Computed values

When orthorhombic ordered PbS$_{0.25}$Se$_{0.75}$ in Pmmm is calculated with SCAN (remark: doubtful), the electron effective mass is 0.16 m_0.
We ran MACE-MPA-0 (machine-learned potential) on monoclinic ordered TiSi$_{0.625}$Ge$_{0.375}$ in Pm and found that its bulk modulus B is 117 GPa.
When tetragonal ZnSmSi in P4/nmm is calculated with MACE-MPA-0 (machine-learned potential), the bulk modulus B is 75 GPa.
We ran MACE-MPA-0 (machine-learned potential) on monoclinic ordered Ga$_{0.75}$Al$_{0.25}$N in Pm (sheared by +4.5% between the [010] and [001] axes) and found that its strain-induced change in total energy is 7.469 meV/atom and its stress in shear is 4.673 GPa.
When cubic ZrCu in Pm$\bar{3}$m is calculated with DFT (PBEsol), the mean atomic volume is 16.8 A^3/atom.
We ran DFT (PBE) on Mg2Cd2SeTe3 in Amm2 (+2% uniaxial strain along [001]) and found that its strain-induced change in total energy is 0.949 meV/atom and its uniaxial stress (+ tensile, − compressive) is 0.484 GPa.
We ran r²SCAN+rVV10 on orthorhombic MoReTa$_2$P$_4$ in Pmm2 and found that its density of states N(E) averaged over approximately E$_F$ ± 0.2 eV is 0.478 states/eV per atom.
We ran revPBE on rhombohedral VInO$_3$ in R3c and found that its density of states N(E) averaged over approximately E$_F$ ± 0.2 eV is 0.603 states/eV per atom, its spin polarization near E$_F$ is 97.80 % and its largest single-site spin moment (m$_{max}$) is 1.772 μB.
We ran DFT (PBE) on orthorhombic SnNiCuAg in Pmm2 (uniaxial strain ∥ [001]: +1.5%) and found that its computed band gap is 0.00 eV.
We ran r2SCAN meta-GGA on monoclinic SnCuBi$_2$ in Pm (lattice fixed to that of In$_2$CuSn) (remark: doubtful) and found that its mean Fermi velocity ⟨v$_F$⟩ is 9.371 10⁵ m/s.
When MoSnS2Te2 in P-6m2 (at 1.5 GPa) is calculated with rev-vdW-DF2, the volume change is -3.379 %.
When orthorhombic Al$_7$PtTi$_4$ in Pmmm is calculated with WC, the density of states N(E) averaged over approximately E$_F$ ± 0.4 eV is 0.573 states/eV per atom.
We ran DFT (PBEsol) on rock-salt PbTe in Fm-3m (-2% biaxial strain in the (001) plane) and found that its calculated density is 8.643 g/cm^3, its average nearest-neighbor distance is 3.157 Å, its distance from tellurium to the closest atom in its first coordination shell is 3.157 Å, its distance from Te to its farthest first-shell neighbor is 3.226 Å and its ε$_⊥$ (normal to the (001) plane) is 0.137 %. In experiments on unstrained PbTe (Fm-3m), the density is 8.16 g/cm³ (given as specific gravity).
When SrBr2 in Fm-3m (on the lattice of SrCl2) is calculated with DFT (PBE), the computed band gap is 4.31 eV.
We ran DFT-LDA on rhombohedral ordered In$_{0.5}$Ga$_{0.5}$Bi in R3m (+1.6% isotropic strain within the (0001) plane) and found that its cell length a is 4.637 Å, its length of lattice vector c is 22.20 Å, its calculated density is 7.261 g/cm^3, its average nearest-neighbor distance is 2.771 Å, its distance from indium to the closest atom in its first coordination shell is 2.863 Å and its distance from In to its farthest first-shell neighbor is 2.882 Å.
When rhombohedral AlIn$_2$ScO$_6$ in R3 (at 10 GPa) is calculated with DFT (PBEsol), the computed smallest direct gap is 3.311 eV.
When monoclinic Hf$_3$SnO$_8$ in C2/m is calculated with r²SCAN+rVV10, the computed band gap is 3.15 eV.
We ran MACE-MPA-0 (machine-learned potential) on cubic ZrPbSn$_2$O$_6$ in Fm$\bar{3}$m (remark: without LO-TO splitting) and found that its highest phonon wavenumber at q = 0 (without LO–TO splitting) is 781 cm-1.
We ran PET-MAD-S 1.6 (machine-learned potential) on NiAs-type beryllium telluride and found that its mean atomic volume is 19.5 A^3/atom.
When Bi2MnFeO6 in P4/mmm is calculated with CHGNet 0.3.0 (machine-learned potential), the lowest zone-center optical phonon frequency (negative if imaginary) is -241.6 cm-1.
We ran DFT (PBE) on rhombohedral magnesium metagermanate in R$\bar{3}$ (lattice fixed to that of MgSnO$_3$) and found that its isotropic shear modulus μ (Hill approximation) is 50.08 GPa, its modulus of elasticity (Hill average) is 122.7 GPa, its C11 is 184.6 GPa, its C12 is 62.91 GPa and its C13 is 7.65 GPa.
When MnSbTe3 in C2/m is calculated with rev-vdW-DF2, the total magnetic moment per atom is 0.00 μB per atom.
When trigonal Y$_2$ScN$_3$ in P$\bar{3}$m1 is calculated with MS2 (remark: doubtful: the gap is so narrow that the bands may be inverted), the m$_h$* (harmonic average over directions) is 0.376 m_0.
We ran PET-MAD-S 1.6+D3(BJ) (machine-learned potential) on In3GaTe2S2 in P3m1 (+1.5% biaxial strain in the (0001) plane) and found that its mean atomic volume is 30.0 A^3/atom.
We ran DFT (PBE) on orthorhombic ordered Ga$_{0.75}$Al$_{0.25}$P$_{0.75}$As$_{0.25}$ in Amm2 (uniaxial strain ∥ [100]: +2.4%) and found that its strain-induced change in total energy is 4.502 meV/atom and its uniaxial stress (+ tensile, − compressive) is 2.791 GPa.
We ran optB88-vdW on orthorhombic B$_4$SnZn in Pmmm (at a pressure of 8 GPa) and found that its computed band gap is 0.00 eV.
We ran DFT (PBEsol) on Ba2CaReO6 in Fm-3m (at 3 GPa) and found that its mean atomic volume is 14.0 A^3/atom. As measured, Ba2CaReO6 (Fm-3m) at ambient pressure has a volume of 14.66 Å³/atom (diffraction).
We ran DFT (PBEsol) on Mg2GeSiO6 in Cc and found that its ΔH$_f$ is -2.58 eV/atom.
When monoclinic Nb$_6$C$_5$ is calculated with optB88-vdW, the density of states N(E) averaged over approximately E$_F$ ± 0.4 eV is 0.340 states/eV per atom.
We ran r2SCAN meta-GGA on tetragonal TlAgS$_2$ in I$\bar{4}$m2 and found that its mean atomic volume is 22.4 A^3/atom.
When hexagonal ReTaS$_4$ in P$\bar{6}$m2 is calculated with rev-vdW-DF2, the ΔH$_f$ is -0.82 eV/atom.
When GeSiN2O in P1 (P1 order with 52% unlike pairs) is calculated with DFT-LDA, the computed band gap is 4.28 eV.